Experimentally, Ba2ZnTeO6 (12-layer polytype, R-3m) has a bulk modulus of 108 GPa (powder, synchrotron X-ray diffraction in a diamond anvil cell with neon). r²SCAN+rVV10 predicts that Ba2ZnTeO6 (Fm-3m, cubic) has a bulk modulus K of 138 GPa.
the RPA on the volume (on r²SCAN's orbitals) gives ZrW2B4 (Immm, orthorhombic) a V0 (RPA) of 10.19 Å³ per atom.
Experiment gives LaFeSiH (ZrCuSiAs type, P4/nmm) a band gap of 0 eV (a metal, no gap). PBEsol+DMFT at 600 K with a fixed double counting, paramagnetic predicts that LaFeSiH (Pnma) has a DMFT gap in the paramagnetic phase of 0.0 eV, a DMFT mass enhancement of 1.90, a DMFT-calculated electronic heat capacity coefficient per f.u. of 16.4 mJ/(mol K²), a largest equal-time local moment along one axis in DMFT of 2.05 μB and a maximum persistent local magnetic moment along one axis in the paramagnetic state (DMFT) of 1.00 μB.
DFT-r2SCAN predicts that NaZnBi6 (R-3, rhombohedral) has a ρ of 8.03 g/cm^3, an energy above the convex hull of competing phases of 125 meV atom⁻¹, a cohesive energy Ec of 2.01 eV per atom and a D(EF) of 0.17 per eV per atom.